DFT results

[r2SCAN] Pca2₁ HfO2 with 6.25% Al on cation sites, compensated by vacancies on 1.56% of O sites, (111) film at -1% biaxial strain, one quasi-random Hf30Al2O63 cell (remark: not checked against measurements): lattice constant a = 5.224 Å, lattice constant b = 4.999 Å, lattice constant c = 5.023 Å
[r2SCAN+rVV10] wurtzite Al0.75Sc0.25N with Si on 6.25% of the cation sites and compensating vacancies on 2.08% of the cation sites, (0001) film at -1% biaxial strain, one quasi-random Al32Sc12Si3N48 cell (remark: not checked against measurements): lattice constant a = 3.180 Å, lattice constant c = 5.040 Å
[LDA] layered hexagonal GaN co-doped with 12.5 cat% Ca and 12.5 cat% Si, held flat, stress-free, one quasi-random Ga36Ca6Si6N48 cell (remark: not checked against measurements): lattice constant a = 3.358 Å, lattice constant c = 4.533 Å
[r2SCAN+rVV10] NaCl-type GaN with calcium substituting for 12.5% of the cations and charge-balancing vacancies at 4.17% of the nitrogen positions, stress-free, one quasi-random Ga42Ca6N46 cell (remark: not checked against measurements): lattice constant a = 4.412 Å
[LDA] wurtzite Al0.67Sc0.33N with 16.7% La on the cation sublattice, (0001) film at +1% biaxial strain, one quasi-random Al24Sc16La8N48 cell (remark: not checked against measurements): lattice constant a = 3.426 Å, lattice constant c = 5.014 Å
[LDA] perovskite-phase SrTiO3 with Ta occupying 1 of the Ti sites and N occupying 1 of the O sites in 4 formula units, lowest arrangement found, stress-free, space group P4, pseudocubic axes a ≤ b ≤ c (remark: not checked against measurements): lattice constant a = 3.856 Å, lattice constant b = 3.856 Å, lattice constant c = 3.953 Å, volume per formula unit = 58.77 Å³, mean bond angle at the anions that join octahedra = 169.0 degrees
[PBEsol] rutile TiO2 with 1 In for Ti and 1 V for Ti in 8 formula units, lowest arrangement found, stress-free, space group P1, the ideal rutile cell's axes a ≤ b (remark: not checked against measurements): lattice constant a = 4.647 Å, lattice constant b = 4.654 Å, lattice constant c = 2.972 Å, volume per formula unit = 32.14 Å³, largest deviation of a cell angle from 90° = 0.5 degrees
[r2SCAN] Lu4Rh7Ge6 (space group Im-3m): lattice constant a = 8.258 Å [expt.: a = 8.244 Å (diffraction)]